Simulation summary

With rev-vdW-DF2, we obtain for SnReS2Se2 in P3m1 a formation energy from the elements of -0.14 eV/atom.
With PBE0@PBE, we obtain for MgHg3S3Se in Pm, No. 6 a calculated Eg (direct) of 1.510 eV.
With PBEsol, we obtain for intermetallic HfTi3 in Imm2, No. 44 (uniaxially strained by +1.2% along [100]) a lattice constant a of 3.027 Å, a lattice constant b of 9.361 Å, a lattice parameter c of 5.102 Å, a theoretical density of 7.400 g cm⁻³, an avg. NN distance rNN of 2.881 Å and a shortest center-to-vertex distance in the Ti coordination polyhedron of 2.870 Å.
Calculations on GeSb2S4 in I-4m2, No. 119 with r2SCAN yield a volume per atom of 23.1 Å^3/atom.
With HSE06, we obtain for tantalum niobium oxide (TaNbO5) in Pm, No. 6 a calculated energy gap of 3.11 eV.
With MACE-MPA-0 (machine-learned potential), we obtain for Ga2Al3P3As2 in R3m, No. 160 a volume per atom of 21.8 Å^3/atom.
With r2SCAN, we obtain for Hg2Sb2Te5 in P-3m1, No. 164 (ordered P-3m1 structure with 29% unlike-atom pairs) a calculated energy gap of 0.00 eV.
With r2SCAN+rVV10, we obtain for MoVP2Cl2 in P-6m2, No. 187 a formation energy from the elements of -0.21 eV/atom.
Calculations on WC-type niobium nitride with PBEsol yield a formation energy from the elements of -1.33 eV/atom. When NbN (phase not stated) is measured, the formation enthalpy is -237.42 kJ/mol, or -1.2304 eV/atom (298 K).
With WC, we obtain for tin iron tantalum oxide (Sn2FeTaO6) in Fm-3m, No. 225 (remark: not the ground state) a maximum local spin moment of 3.981 μB.
Calculations on Mn4GeS8 in F-43m with RPBE yield a magnetization M of 0.30 μ_B/atom.
Calculations on NiBr2 in P-3m1 (started as C2/m) with LDA (remark: doubtful: it includes the strain energy of another functional's geometry) yield a formation energy from the elements of -0.58 eV/atom. In experiments on it, the formation enthalpy is -212 kJ/mol (CdI2 type).
Calculations on indium gallium phosphide (In3GaP4) in P3m1, No. 156 (uniaxial [1-100] strain of +2%, laterally clamped) with HSE06@PBE yield a calculated energy gap of 0.97 eV. When In0.75Ga0.25P (P63mc) is measured, the band gap is 1.6 eV (nanostructure, 10 K, photoluminescence assigned to band-to-band emission).
With r2SCAN+D3(BJ)-ATM, we obtain for CaTiO3 in P4mm a formation energy from the elements of -3.43 eV/atom. As measured, CaTiO3 (perovskite, Pnma) has a formation enthalpy of -1661 kJ/mol (298.15 K).
Calculations on lanthanum iron aluminum oxide (La2FeAlO6) in Fm-3m, No. 225 with r2SCAN yield a magnetization M of 0.50 μ_B/atom.
With TPSS, we obtain for Cs2ClBr in R-3m, No. 166 a calculated Eg (direct) of 4.942 eV.